Task: estimate the GFN1-xTB (tight binding) result for Ge<sub>2</sub>Si<sub>3</sub>Sn (P3m1) ((0001)-plane biaxial strain: +1%).
Answer: energy relative to the unstrained cell 1.976 meV/atom and mean in-plane stress, positive in tension 1.291 GPa

Q: What does LAK give for β-silicon nitride (P63/m symmetry prior to optimization)?
A: The volume is 10 Å³ per atom.
Experiment gives it a volume of 10.39 Å³/atom (150 K, diffraction).

Q: What does vdW-DF-C09 give for MoNb<sub>3</sub>S<sub>8</sub> (Pmm2) (under uniaxial strain of -1% in the [001] direction)?
A: The energy relative to the unstrained cell is 1.078 meV/atom and the uniaxial stress, positive in tension is -1.716 GPa.

Task: estimate the HSE06 result for ordered Ba<sub>0.5</sub>Ca<sub>0.5</sub>Hf<sub>0.5</sub>Ti<sub>0.5</sub>O<sub>3</sub> (I-4) ((001)-plane biaxial strain: -4.5%) (remark: doubtful: it includes the strain energy of another functional's geometry).
Answer: energy relative to the unstrained cell 88.65 meV/atom